GaAl₂P₂As (space group Imm2, No. 44), [001], [100] shear strain component = +4.5% | CHGNet 0.3.0+D3(BJ) (machine-learned potential) | lowest optical phonon at the zone centre (negative if imaginary) 61.24 cm⁻¹
SnCdSSe (space group R3m, No. 160) | DFT-LDA | lowest optical phonon at the zone centre (negative if imaginary) 72.37 cm⁻¹
In₄ScAlN₆ (space group P3m1, No. 156), P = 20 GPa | DFT-LDA | volume 12.8 Å³/atom
AlB2P2As (space group Imm2), -2% uniaxial strain along [010] | PET-OMAD-S (machine-learned potential) | volume 14.6 Å³/atom
Ga₃AlN₂P₂ (space group P3m1, No. 156), +2% biaxial strain parallel to (11-20) | DFT (PBEsol) | strain normal to the (11-20) plane -1.521 %
zinc telluride (ZnTe) (space group P6₄22, No. 181) | DFT (PBEsol) (remark: without LO-TO splitting) | highest zone-center phonon 203 cm-1 [measured: ZnTe (zinc blende, F-43m): highest zone-centre phonon 177 cm⁻¹ (single crystal, 300 K, off-resonance Raman)]
PtAgCuAl (space group Pmmm, No. 47) | SevenNet-l3i5 (machine-learned potential) | bulk modulus 153 GPa
TlGaSe2, sheet | r2SCAN meta-GGA (remark: doubtful) | electron affinity 4.18 eV
Zr₂TiNiSi₄ (space group Pm, No. 6), uniaxial strain ε = -3% along [010] | PET-OMat-S (machine-learned potential) | energy relative to the unstrained cell 6.807 meV/atom | uniaxial stress, positive in tension -4.856 GPa
Sc₆YN₇ (space group R-3m, No. 166) | PET-OMAD-S+D3(BJ) (machine-learned potential) | shear modulus (Hill average) 167.3 GPa | Young's modulus (Hill average) 391.9 GPa | elastic constant C11 416.8 GPa | elastic constant C12 89.32 GPa | elastic constant C13 88.20 GPa | elastic constant C33 423.6 GPa
In3Ga3P2As4 (space group Pm) | vdW-DF | formation energy -0.30 eV/atom
MnZn₄S₅ (space group P3m1, No. 156), [0001], [1-100] shear strain component = +1.5% | DFT (PBE) | largest spin moment on one atom 4.198 μB | energy relative to the unstrained cell 0.339 meV/atom | shear stress 0.351 GPa
rutile tin(IV) oxide (space group P4₂/mnm, No. 136) | HSE06@PBE | computed band gap 2.72 eV [measured: band gap 3.5 eV (n-type electrode)]
NiAgCu2 (space group P2) | DFT-LDA | density of states within about 0.2 eV of the Fermi level 0.500 states/eV per atom
ordered W₀.₅Mo₀.₅S₂ (space group Cm, No. 8), -2.4% biaxial strain parallel to (100) | GFN1-xTB (tight binding) | volume 16.5 Å³/atom
La₂Ir₂Ga₃Sb₃ (space group Cm, No. 8), biaxially strained by +2% in the (001) plane, cell otherwise fixed | vdW-DF-cx | density of states within about 0.2 eV of the Fermi level 0.365 states/eV per atom